Formula & Symmetry & System & Method & Remark & Calculated widest gap near the Fermi level [eV] & experimental value \\
\hline
TlSbP2S6 & P21, monoclinic & substitutional Cd on the Tl site, 1 out of 4 & AM05 & doubtful & 0.984 & undoped TlSbP2S6 (P21): band gap = 2.34 eV (powder, diffuse reflectance) \\